fluorite-type LuH2 (Fm-3m), -1% biaxial strain in the (001) plane / r²SCAN (remark: without LO-TO splitting) / highest zone-center phonon frequency 1241 cm⁻¹ [measured: unstrained LuH2 (Fm-3m): highest zone-centre phonon = 1200 cm⁻¹ (powder, Raman spectroscopy)]
wurtzite AlAs (P63mc), on the lattice of GaAs / r²SCAN (remark: without LO-TO splitting) / highest zone-center phonon frequency 367 cm⁻¹ [measured: unstrained AlAs (zinc blende, F-43m): highest zone-centre phonon = 363 cm⁻¹ (Raman)]
Sn3TiS4Te4 (No. 12) / optB88-vdW (remark: without LO-TO splitting) / highest zone-center phonon frequency 303 cm⁻¹
PbBi2ZrO6 (I-42m) / SevenNet-l3i5 (machine-learned potential) (remark: without LO-TO splitting) / highest zone-center phonon frequency 578 cm⁻¹
hexagonal nickel antimonide, -2% uniaxial strain along [0001] / DFT-LDA (remark: without LO-TO splitting) / highest zone-center phonon frequency 289 cm⁻¹
aluminum hydride (AlH3) (No. 167) / WC (remark: without LO-TO splitting) / highest zone-center phonon frequency 1878 cm⁻¹
Pb2SrBaO6 (No. 123) / MACE-MPA-0 (machine-learned potential) (remark: without LO-TO splitting) / highest zone-center phonon frequency 615 cm⁻¹
ZnSe (F-43m), on the lattice of ZnS / GGA-PBEsol (remark: without LO-TO splitting) / highest zone-center phonon frequency 267 cm⁻¹ [measured: unstrained ZnSe (zinc blende, F-43m): highest zone-centre phonon = 205 cm⁻¹ (powder, 300 K, Raman scattering)]